Calculated properties

compound	space group	method	cell volume per atom [Å^3/atom]	measured
Cr3C2 (chrome carbide)	Cmcm, no. 63	PBE	9	Cr3C2 (Pnma): volume = 8.98 Å³/atom (diffraction)
GdRh4B4	P4_2/nmc, no. 137	r2SCAN	12	-
CsIn4I5	R-3m, no. 166	r²SCAN+rVV10	44	-
CoZrF6	R-3m	r²SCAN+U	17	CoZrF6 (R-3): volume = 15.07 Å³/atom (diffraction)
HBO2 (metaboric acid)	P4_1, no. 76	r2SCAN	7	HBO2 (P21/c): volume = 8.87 Å³/atom (diffraction)
Cs2Fe3As4	Ibam, no. 72	r2SCAN	27	-
LiCu2Ga	P63/mmc	r2SCAN	14	-
Mg2NbN3	C2/c	r2SCAN	10	-
Li2VTeO6	P1	r²SCAN+U	11	-
MgAl2Te2Cl2	P3m1, no. 156	r²SCAN+rVV10	28	-
NiAlF6	P2_1/c, no. 14	r²SCAN+U	11	-
BeSO4 (beryllium sulfate)	Cc, no. 9	HSE06	12	BeSO4 (I-4): volume = 11.59 Å³/atom (diffraction)
Ti2(CN2)N2	P-3m1, no. 164	r2SCAN	10	-
BaMo(PO4)2	C2/m	r2SCAN	14	volume = 14.06 Å³/atom (diffraction)
zincblende lithium iodide	-	r²SCAN+rVV10	32	LiI (Fm-3m): volume = 27.00 Å³/atom (diffraction)
Tl2Ag2SnS4	Ibam, no. 72	r²SCAN+rVV10	25	-
TlPaS3	Pm-3m	r²SCAN+rVV10	28	-
BaSr2Sb2	P-3m1, no. 164	PBE	43	-
PTeO4F	P4/n, no. 85	r²SCAN+D4	14	-
AcSCl	Pnma, no. 62	r2SCAN	27	-
TiP2 (titanium diphosphide)	Pnma, no. 62	PBEsol	14	-
BaPtSb	P63/mmc	r²SCAN+rVV10	29	-
HgMn2O4	I41/amd	r²SCAN+U	12	-
Li2CaAs2	I4/mmm, no. 139	r2SCAN	19	-
La3CdMn4O12	R-3c, no. 167	r²SCAN+U	12	-
LuAl2B6	Immm	PBE	10	-
LiOsO2(OH)2	Fdd2, no. 43	r2SCAN	8	-
layered perovskite strontium orthotitanate	-	r²SCANh	14	volume = 13.58 Å³/atom (diffraction)
Ir2Se2IBr	Pmc21	r2SCAN	25	-
ordered LiIn0.5Ga0.5	P6_3/mmc, no. 194	r2SCAN	19	-
Ag2Mn3O8	C2/m, no. 12	r²SCAN+U	11	-
HP2O2F3	P1, no. 1	r²SCAN+D4	14	-